Crystal	Space group	Case	Method	Remark	Result	observed
Mg3YZn3	P63/m	-	LDA	-	electronic DOS in a window of about ±0.4 eV centered on the Fermi energy 0.386 states/eV per atom	-
PtAuGa2	P-3m1	H_i^{×} defect, calculated in a cell of 36 atoms	GGA-PBEsol	-	electronic DOS in a window of about ±0.4 eV centered on the Fermi energy 0.342 states/eV per atom	-
CsAu3S2	P-3m1	Cl_S defect, 1 in every 12 substituted	SCAN+rVV10	-	total spin moment per cell 1.004 μB; maximum site-projected spin moment 0.198 μB	-
ordered PbSn2Zn0.5Hg0.5Se4	C2/m	-	PET-OMat-S (machine-learned potential)	-	ΔHf -0.4 eV per atom	-
YZrZn2	P4/mmm	(110) surface, 9.6 Å film	HISS	-	electron work function 3.6 eV	-
RuWO5	Amm2	N_O defect (next to 1 Ru and 2 W), -0.75% biaxial strain in the (100) plane (indexed on the ordered cell), 20% N doping	PBEsol+DMFT	-	largest paramagnetic-state d-shell local moment at long times 0.676 μB; max. instantaneous d moment 1.721 μB	-
MgScZnIn(1 1 0) surface	F-43m	12.0 Å thick film	HSE	doubtful: it includes the strain energy of another functional's geometry	surface energy 0.9 J/m^2	-
YRuSi(1 0 0) surface	P4/nmm	18.7 Å thick film	GGA-PBEsol	-	surface energy 1.9 J/m^2	-
Sc2Fe2CSn2	C2/m	-	GGA-PBEsol	-	electronic DOS in a window of about ±0.2 eV centered on the Fermi energy 0.697 states/eV per atom; spin polarisation in the vicinity of the Fermi level 2.40 %; G_Hill 44.70 GPa; isotropic Young's modulus in the Voigt–Reuss–Hill (VRH) scheme 117.7 GPa; maximum site-projected spin moment 0.874 μB; Poisson's ratio (Voigt–Reuss–Hill average) 0.316	-
Fe5Si(0 1 0) surface	Cmmm	11.8 Å thick film	HSEsol	-	electronic DOS in a window of about ±0.2 eV centered on the Fermi energy 0.365 states/eV per atom; spin polarisation in the vicinity of the Fermi level -39.28 %; maximum site-projected spin moment 3.107 μB	-
Sc3Rh7P4	C2/m	V_Sc^{×} defect (14-fold site), calculated in a cell of 28 atoms	HSE	-	electronic DOS in a window of about ±0.4 eV centered on the Fermi energy 0.356 states/eV per atom	-
alpha-As2Te3	C2/m	V substituting for Te (site 3 of 3), 1 in 18	HSE06+D3(BJ)	-	maximum site-projected spin moment 2.212 μB	-
Zr2TaSeS4Te	Cm	-	r2SCAN+D3(BJ)	-	mean interatomic distance between selenium and its 3 nearest neighbouring atoms 2.645 Å; mean interatomic distance between sulfur and its 3 nearest neighbouring atoms 2.529 Å	-
BiSb5Se3Te6	P3m1	Bi_Se^{×} defect (next to 6 Sb), calculated in a cell of 45 atoms	r2SCAN+D3(BJ)	doubtful: the moment doesn't fit the electron count, so bands are partly filled on this k-mesh	total spin moment per cell 0.777 μB; maximum site-projected spin moment 0.101 μB	-
CuAu-ordered CuInS2	P-4m2	Te substituting for In, 1 in 8	LDA	doubtful: it includes the strain energy of another functional's geometry	substitution energy 3.1 eV	-
Hf2Zr2MoC5	R3m	-	HSE12	-	electronic DOS in a window of about ±0.4 eV centered on the Fermi energy 0.144 states/eV per atom	-
Ge2SSe	Pmc21	sheet, 2 layers	LDA	-	hole effective mass (harmonic mean over directions) 0.199 mₑ	-
Zr4CO	Pnc2	V_Zr^{×} defect (next to 2 C and 1 O), calculated in a cell of 24 atoms	GGA-PBEsol	-	electronic DOS in a window of about ±0.4 eV centered on the Fermi energy 0.745 states/eV per atom	-
TaNbVN3	P3m1	-	PET-OMAD-S (machine-learned potential)	-	ΔHf -1.3 eV per atom	-
CuSe2Cl	P21/c	sheet, 2 layers	r2SCAN+D3(BJ)-ATM	-	calculated minimum direct band gap 0.963 eV	bulk CuSe2Cl (P21/c): band gap 1.45 eV
Pt9Pd2Sb	P4/mmm	neutral Pd-on-Pt antisite (site 4 of 4), 24-atom cell	GGA-PBEsol	-	electronic DOS in a window of about ±0.4 eV centered on the Fermi energy 1.184 states/eV per atom	-
LuCu2Si2	I4/mmm	-	r²SCAN	-	a-axis lattice constant 3.885 Å; lattice parameter c 9.947 Å; D_calc 7.924 g/cm³; avg. NN distance rNN 2.462 Å; min. internuclear distance 2.309 Å	a = 3.907, c = 9.995 Å (ThCr2Si2 type, powder, 300 K, X-ray diffraction)
RuNi6Zn	P4/mmm	V_Ru^{×} defect, calculated in a cell of 32 atoms	WC	-	electronic DOS in a window of about ±0.4 eV centered on the Fermi energy 1.386 states/eV per atom; spin polarisation in the vicinity of the Fermi level -11.23 %; total spin moment per cell 6.301 μB; maximum site-projected spin moment 0.421 μB	-
Pd8Al2Sb	C2/m	-	GGA-PBEsol	-	softest optical mode frequency at q = 0 (negative if unstable) 59.65 cm⁻¹	-
InSiS3	P-31m	Sb substituting for Si, 1 in 6	r2SCAN+D3(BJ)	-	total spin moment per cell 0.991 μB; maximum site-projected spin moment 0.150 μB	-
Yb5Sn3	I4/mcm	-	r²SCAN	doubtful	electronic DOS in a window of about ±0.4 eV centered on the Fermi energy 9.114 states/eV per atom	-
ScTiPd2(1 1 0) surface	P4/mmm	4.5 Å thick film	GGA-PBEsol	-	electron work function 3.7 eV	-
Bi2SSeI2	Pm	2D slab, 2-layer	rVV10	doubtful	electron affinity χ 4.7 eV	-
Al3P2Sb	Imm2	V_Al^{×} defect (next to 2 P and 2 Sb), 54-atom supercell, referenced to the pure elements	r²SCAN	-	E_form 3.1 eV	-
BeHgS2	R3m	(11-20) surface, 9.3 Å film	GGA-PBEsol	-	surface energy 0.2 J/m^2	-
Tl2HgBr4(0 0 1) surface	C2/m	22.2 Å thick film	HSE	-	calculated minimum direct band gap 3.050 eV	-
Mg3Y3PdCuAl	P3	Al_Y^{×} defect, 27-atom supercell, referenced to the pure elements	HSE	doubtful: it includes the strain energy of another functional's geometry	E_form 1.0 eV	-